DFT results

## LaLuO3 (P2/c)
TASK results
theoretical minimum direct energy gap: 5.255 eV
measured: LaLuO3 (Pnma): optical gap 5.6 eV (at an unstated temperature, on a single crystal)